DFT results

crystal & space group & case & method & remark & result & measured \\
\hline
TiRu3 & I4/mmm & on the lattice of TiAl3 & DFT (PBEsol) & - & D(E) averaged from about 0.2 eV below to about 0.2 eV above E_F 1.343 states/eV per atom; average Fermi velocity 2.995 10⁵ m/s; Drude plasma energy ħω_p averaged over directions 5.277 eV; Drude plasma frequency for light polarized in the basal plane 5.294 eV; Drude plasma energy ħω_p along the c axis 5.242 eV; direction-averaged resistivity scaling figure of merit (ρ_0λ) 6.949 10⁻¹⁶ Ω m² & - \\
hexagonal VTaSi2 & P-6m2 & - & DFT (PBE) & doubtful & D(E) averaged from about 0.2 eV below to about 0.2 eV above E_F 0.832 states/eV per atom; spin polarization near the Fermi level 21.98 %; largest atomic spin magnetic moment 0.762 μ_B & - \\
YPd2Sn & Fm-3m & - & DFT-LDA & - & D(E) averaged from about 0.2 eV below to about 0.2 eV above E_F 0.510 states/eV per atom; average Fermi velocity 5.090 10⁵ m/s & - \\
IrO2 & P42/mnm & at 4.5 GPa & DFT-LDA & - & D(E) averaged from about 0.2 eV below to about 0.2 eV above E_F 0.456 states/eV per atom & - \\
fcc Al & - & - & PBE+D4 & - & D(E) averaged from about 0.2 eV below to about 0.2 eV above E_F 0.383 states/eV per atom; average Fermi velocity 14.87 10⁵ m/s; Drude plasma energy ħω_p averaged over directions 12.43 eV; direction-averaged resistivity scaling figure of merit (ρ_0λ) 5.008 10⁻¹⁶ Ω m² & plasma energy = 15.1 eV (Drude plasma energy), product of resistivity and mean free path = 7.6 10⁻¹⁶ Ω m² (single crystal, by Fuchs' model, residual resistivity against thickness) \\
D022 NbPd3 & - & - & DFT (PBE) & - & D(E) averaged from about 0.2 eV below to about 0.2 eV above E_F 0.494 states/eV per atom; average Fermi velocity 4.419 10⁵ m/s & - \\
purple plague (AuAl2) & Fm-3m & - & DFT (PBEsol) & - & D(E) averaged from about 0.2 eV below to about 0.2 eV above E_F 0.303 states/eV per atom; average Fermi velocity 10.88 10⁵ m/s; Drude plasma energy ħω_p averaged over directions 7.651 eV; direction-averaged resistivity scaling figure of merit (ρ_0λ) 10.06 10⁻¹⁶ Ω m² & - \\
cubic NiCu2Pt & F-43m & - & DFT (PBEsol) & - & D(E) averaged from about 0.2 eV below to about 0.2 eV above E_F 0.983 states/eV per atom; average Fermi velocity 2.241 10⁵ m/s; spin polarization near the Fermi level -41.10 %; largest atomic spin magnetic moment 0.356 μ_B; Drude plasma energy ħω_p averaged over directions 4.243 eV; direction-averaged resistivity scaling figure of merit (ρ_0λ) 10.54 10⁻¹⁶ Ω m² & - \\
tetragonal Zr2Mo2CN & I-4m2 & lattice parameters set to Ti2Mo2CN values & r2SCAN meta-GGA & - & D(E) averaged from about 0.2 eV below to about 0.2 eV above E_F 0.606 states/eV per atom; Drude plasma energy ħω_p averaged over directions 3.520 eV; Drude plasma frequency for light polarized in the basal plane 3.841 eV; Drude plasma energy ħω_p along the c axis 2.768 eV; direction-averaged resistivity scaling figure of merit (ρ_0λ) 13.69 10⁻¹⁶ Ω m²; ρ_0λ within the basal plane 12.08 10⁻¹⁶ Ω m² & - \\
B2 TaMo & - & lattice parameters set to WMo values & DFT-LDA & - & D(E) averaged from about 0.2 eV below to about 0.2 eV above E_F 0.505 states/eV per atom; average Fermi velocity 9.314 10⁵ m/s; shear modulus (VRH average) 114.7 GPa; Young's modulus (Voigt–Reuss–Hill average) 306.7 GPa; second-order elastic constant C11 512.1 GPa; second-order elastic constant C12 212.6 GPa & - \\
α-Sc & - & - & optB88-vdW & doubtful & D(E) averaged from about 0.2 eV below to about 0.2 eV above E_F 1.988 states/eV per atom & - \\
LiZnGe & P63mc & - & r2SCAN meta-GGA & - & D(E) averaged from about 0.2 eV below to about 0.2 eV above E_F 0.339 states/eV per atom; Drude plasma energy ħω_p averaged over directions 6.711 eV; Drude plasma frequency for light polarized in the basal plane 5.302 eV; Drude plasma energy ħω_p along the c axis 8.883 eV; direction-averaged resistivity scaling figure of merit (ρ_0λ) 10.49 10⁻¹⁶ Ω m²; ρ_0λ within the basal plane 15.68 10⁻¹⁶ Ω m² & - \\
trigonal BaGa2H2 & P-3m1 & - & DFT (PBEsol) & - & D(E) averaged from about 0.2 eV below to about 0.2 eV above E_F 0.053 states/eV per atom & - \\
TaIrRh2 & P4/mmm & on the lattice of TaIrCo2 & DFT (PBE) & - & D(E) averaged from about 0.2 eV below to about 0.2 eV above E_F 0.406 states/eV per atom; average Fermi velocity 6.244 10⁵ m/s & - \\
LiCu2 & P6/mmm & - & LDA (VWN) & - & D(E) averaged from about 0.2 eV below to about 0.2 eV above E_F 0.278 states/eV per atom; average Fermi velocity 9.903 10⁵ m/s & - \\
tetragonal IrAgCu2 & I-4m2 & - & DFT (PBEsol) & - & D(E) averaged from about 0.2 eV below to about 0.2 eV above E_F 0.706 states/eV per atom; average Fermi velocity 2.612 10⁵ m/s; second-order elastic constant C11 199.2 GPa; second-order elastic constant C12 213.3 GPa; second-order elastic constant C13 171.4 GPa; second-order elastic constant C33 244.1 GPa & - \\
CsCl-type LiMg & - & - & LAK & - & D(E) averaged from about 0.2 eV below to about 0.2 eV above E_F 0.383 states/eV per atom; average Fermi velocity 9.931 10⁵ m/s & - \\
orthorhombic W2AgPt & Pmm2 & lattice parameters set to W2IrPt values & DFT (PBEsol) & - & D(E) averaged from about 0.2 eV below to about 0.2 eV above E_F 0.502 states/eV per atom; average Fermi velocity 4.001 10⁵ m/s; Drude plasma energy ħω_p averaged over directions 4.352 eV; direction-averaged resistivity scaling figure of merit (ρ_0λ) 13.82 10⁻¹⁶ Ω m² & - \\
hexagonal NbAs & P6_3/mmc & - & r2SCAN meta-GGA & - & D(E) averaged from about 0.2 eV below to about 0.2 eV above E_F 0.494 states/eV per atom; average Fermi velocity 2.643 10⁵ m/s; shear modulus (VRH average) 61.62 GPa; Young's modulus (Voigt–Reuss–Hill average) 163.4 GPa; second-order elastic constant C11 202.8 GPa; second-order elastic constant C12 109.6 GPa & - \\
α-Zr & - & - & DFT (PBE) & - & D(E) averaged from about 0.2 eV below to about 0.2 eV above E_F 1.028 states/eV per atom; average Fermi velocity 3.258 10⁵ m/s; shear modulus (VRH average) 33.13 GPa; Young's modulus (Voigt–Reuss–Hill average) 88.92 GPa; second-order elastic constant C11 140.6 GPa; second-order elastic constant C12 67.84 GPa & shear modulus = 36.3 GPa (sound velocities), Young's modulus = 94.5 GPa (hexagonal, 298 K), C11 = 143.4 GPa (single crystal, ultrasonic), C12 = 72.8 GPa (single crystal, ultrasonic) \\
tetragonal CoNiSi4 & P4/mmm & - & DFT (PBEsol) & - & D(E) averaged from about 0.2 eV below to about 0.2 eV above E_F 0.184 states/eV per atom; Drude plasma energy ħω_p averaged over directions 5.618 eV; Drude plasma frequency for light polarized in the basal plane 5.771 eV; Drude plasma energy ħω_p along the c axis 5.299 eV; direction-averaged resistivity scaling figure of merit (ρ_0λ) 14.69 10⁻¹⁶ Ω m²; ρ_0λ within the basal plane 14.00 10⁻¹⁶ Ω m² & - \\
Sm-type Li & - & +3.38% shear deformation between [11-20] and [0001] & DFT (PBEsol) & - & D(E) averaged from about 0.2 eV below to about 0.2 eV above E_F 0.496 states/eV per atom; average Fermi velocity 7.711 10⁵ m/s; Drude plasma energy ħω_p averaged over directions 6.528 eV; direction-averaged resistivity scaling figure of merit (ρ_0λ) 9.552 10⁻¹⁶ Ω m²; strain energy E_s 0.420 meV per atom; shear stress τ 0.175 GPa & unstrained Li (Im-3m): plasma energy = 6.4 eV (Drude fit to optical data) \\
body-centered cubic Mo & - & -0.8% (001) biaxial strain & DFT (PBEsol) & - & D(E) averaged from about 0.2 eV below to about 0.2 eV above E_F 0.620 states/eV per atom; average Fermi velocity 8.063 10⁵ m/s; Drude plasma energy ħω_p averaged over directions 8.940 eV; Drude plasma frequency for light polarized in the basal plane 8.943 eV; Drude plasma energy ħω_p along the c axis 8.933 eV; direction-averaged resistivity scaling figure of merit (ρ_0λ) 5.786 10⁻¹⁶ Ω m² & Mo (Im-3m): product of resistivity and mean free path = 6.2 10⁻¹⁶ Ω m² (film, 295 K, by Fuchs' model, Fuchs-Sondheimer fit of resistivity against thickness); unstrained Mo (Im-3m): plasma energy = 7.2 eV (295 K, Drude fit), plasma energy = 5.78 eV (from infrared Drude fit, optical), plasma energy = 7.46 eV (Drude fit by eye to infrared optical constants) \\
hexagonal TiTaCu2 & P-6m2 & - & WC & - & D(E) averaged from about 0.2 eV below to about 0.2 eV above E_F 1.005 states/eV per atom; average Fermi velocity 2.727 10⁵ m/s & - \\
HfRh3 & Pm-3m & - & DFT (PBEsol) & - & D(E) averaged from about 0.2 eV below to about 0.2 eV above E_F 0.900 states/eV per atom; average Fermi velocity 4.274 10⁵ m/s; shear modulus (VRH average) 126.4 GPa; Young's modulus (Voigt–Reuss–Hill average) 324.4 GPa; second-order elastic constant C11 356.7 GPa; second-order elastic constant C12 195.3 GPa & - \\
RuCuAl4 & I422 & - & rSCAN & - & D(E) averaged from about 0.2 eV below to about 0.2 eV above E_F 0.462 states/eV per atom & - \\
delta-TiH2 & Fm-3m & - & DFT (PBE) & - & D(E) averaged from about 0.2 eV below to about 0.2 eV above E_F 0.584 states/eV per atom; average Fermi velocity 1.896 10⁵ m/s & - \\
cubic NaAu2Sb & Fm-3m & - & PBEsol+SOC & - & D(E) averaged from about 0.2 eV below to about 0.2 eV above E_F 0.332 states/eV per atom; average Fermi velocity 7.158 10⁵ m/s & - \\
RuTi & Pm-3m & on the lattice of RuAl & DFT (PBEsol) & - & D(E) averaged from about 0.2 eV below to about 0.2 eV above E_F 0.261 states/eV per atom; average Fermi velocity 7.457 10⁵ m/s; shear modulus (VRH average) 139.1 GPa; Young's modulus (Voigt–Reuss–Hill average) 363.1 GPa; second-order elastic constant C11 557.9 GPa; second-order elastic constant C12 187.6 GPa & - \\
tetragonal Ti2RuAl & P4/mmm & - & DFT-LDA & - & D(E) averaged from about 0.2 eV below to about 0.2 eV above E_F 0.955 states/eV per atom; average Fermi velocity 2.448 10⁵ m/s & - \\
L12 Ag3In & - & -1% (001) biaxial strain & r2SCAN meta-GGA & doubtful & D(E) averaged from about 0.2 eV below to about 0.2 eV above E_F 0.285 states/eV per atom & - \\
tetragonal RuCoNiAl3 & P4mm & lattice parameters set to RuIrNiAl3 values & DFT (PBEsol) & - & D(E) averaged from about 0.2 eV below to about 0.2 eV above E_F 0.424 states/eV per atom & - \\